DFT results

- rock-salt YS (Fm-3m, No. 225): rev-vdW-DF2 shear modulus (isotropic average) 45.8 GPa, isotropic Young's modulus 119 GPa, isotropic transverse contraction ratio 0.301, elastic constant C11 250 GPa, elastic constant C12 25.1 GPa, elastic constant C13 25.1 GPa; vs experimental value: shear modulus 48.88 GPa (single crystal, isotropic average of ultrasonic single-crystal elastic constants), Young's modulus 125.5 GPa (single crystal, isotropic average of ultrasonic single-crystal elastic constants), Poisson's ratio 0.284 (single crystal, isotropic average of ultrasonic single-crystal elastic constants), C11 250 GPa, C12 20 GPa